Simulation summary

[r²SCAN+U+rVV10] Cu2Si2O5 in Aea2: volume per atom = 13 A^3/atom
[r²SCAN+U] BeCo2Al6O12 in R-3m: volume per atom = 9 A^3/atom
[r²SCAN+rVV10] Y2O2(CN2) (yttrium oxycyanamide) in P-3m1: volume per atom = 14 A^3/atom
[r²SCAN+rVV10] Ra(NO3)2 (radium nitrate) in P21/m, non-spin-polarized: volume per atom = 15 A^3/atom
[r²SCAN+rVV10] TaS2 in Pmma: volume per atom = 20 A^3/atom [measured: TaS2 (Fmm2): volume = 35.06 Å³/atom (diffraction)]
[r²SCAN] CsLuO2 in P63/mmc: volume per atom = 18 A^3/atom
[r²SCAN+U] Ca5V3O13 in P-3: volume per atom = 14 A^3/atom
[r²SCAN] beta-silicon nitride in P63/m: volume per atom = 10 A^3/atom [measured: volume = 10.39 Å³/atom (150 K, diffraction)]